DFT results

With DFT-HSE06, we obtain for Ba3LaAlTiO8 in Pc a calculated Eg (direct) of 5.62 eV and a calculated Eg (with SOC) of 5.51 eV.

With DFT-HSE06, we obtain for hafnium titanate (HfTiO4) in Cmmm a calculated Eg (direct) of 3.95 eV and a theoretical density of 7.04 g/cm3. In experiments on HfTiO4 (Pbcn), the density is 7.21 g/cm³.

With DFT-HSE06, we obtain for Na4Ba3Ge2N6 in C2/m a calculated Eg (direct) of 2.49 eV.

Calculations on chalcopyrite zinc silicon arsenide in I-42d with DFT-HSE06 yield a calculated Eg (direct) of 1.79 eV, a calculated Eg (with SOC) of 1.72 eV, a theoretical density of 4.66 g/cm3 and a formation energy ΔEcp relative to the most competing phases of -92 meV per atom. Experiment gives it a smallest direct gap of 2.12 eV (chalcopyrite, 300 K, A transition, pseudodirect material), a band gap of 1.7 eV (chalcopyrite, 300 K, direct) and a density of 4.7 g/cm³ (chalcopyrite).

With DFT-HSE06, we obtain for Be6SiO8 in I-42m a calculated Eg (direct) of 8.57 eV.

With DFT-HSE06, we obtain for CaHf(BO3)2 in R-3 a calculated Eg (direct) of 6.99 eV and a calculated Eg (with SOC) of 6.97 eV.

Calculations on KCr3S3 in P63/m with DFT-r2SCAN yield a calculated Eg (direct) of 1.01 eV.

With DFT-HSE06, we obtain for silicon arsenide (SiAs) in R3m a calculated Eg (direct) of 2.35 eV. Experiment gives SiAs (C2/m) a band gap of 1.45 eV (powder, diffuse reflectance).

With DFT-HSE06, we obtain for BaSrMg2Zn2P4 in P21/m a calculated Eg (direct) of 1.55 eV.

With DFT-HSE06, we obtain for GaSe2 in Pnnm a calculated Eg (direct) of 0.57 eV and a calculated Eg (with SOC) of 0.46 eV.

With DFT-HSE06, we obtain for CuPd3O4 in Pmna a calculated Eg (direct) of 1.83 eV, a theoretical density of 7.74 g/cm3 and a formation energy ΔEcp relative to the most competing phases of -1 meV per atom.

Calculations on hexagonal BaTiO3 in P63/mmc with DFT-HSE06 yield a calculated Eg (direct) of 3.36 eV, a calculated Eg (with SOC) of 3.36 eV, a theoretical density of 5.92 g/cm3 and a formation energy ΔEcp relative to the most competing phases of 5 meV per atom. Experiment gives it a density of 5.8 g/cm³ (hexagonal). Experiment gives BaTiO3 (tetragonal, P4mm) a smallest direct gap of 3.05 eV (single crystal, 298 K, from k^2 extrapolation, optical absorption edge) and a band gap of 3.3 eV.

With HSEsol, we obtain for half-Heusler FeZrTe a calculated Eg (direct) of 2.69 eV, a theoretical density of 8.61 g/cm3 and a formation energy ΔEcp relative to the most competing phases of 423 meV per atom.

With DFT-HSE06, we obtain for Ge2TeO6 in P-31m a calculated Eg (direct) of 3.20 eV.

Calculations on KGa5N5H in P3m1 with DFT-HSE06 yield a calculated Eg (direct) of 2.44 eV, a theoretical density of 5.20 g/cm3 and a formation energy ΔEcp relative to the most competing phases of 70 meV per atom.

With DFT-HSE06, we obtain for LaDy2BiThO4Te in P4mm (remark: 4f levels left out) a calculated Eg (direct) of 0.80 eV.